PdF4 (Fdd2): calculated and measured properties

### Volume
| source | value | notes |
|---|---|---|
| r²SCAN+D3(BJ)-ATM | 12.3 Å³/atom | calculated |
| optB88-vdW | 12.68 Å³/atom | calculated |
| r²SCAN | 12.5 Å³/atom | calculated |
| rev-vdW-DF2 | 12.46 Å³/atom | calculated |
| r²SCAN+rVV10 | 12.04 Å³/atom | calculated |
| r²SCAN+SOC | 12.51 Å³/atom | calculated |
| LDA | 11.37 Å³/atom | calculated |
| PBEsol | 12.76 Å³/atom | calculated |
| MACE-MPA-0+D3(BJ) (machine-learned potential) | 13.48 Å³/atom | calculated |
| expt. | 12.57 Å³/atom | diffraction |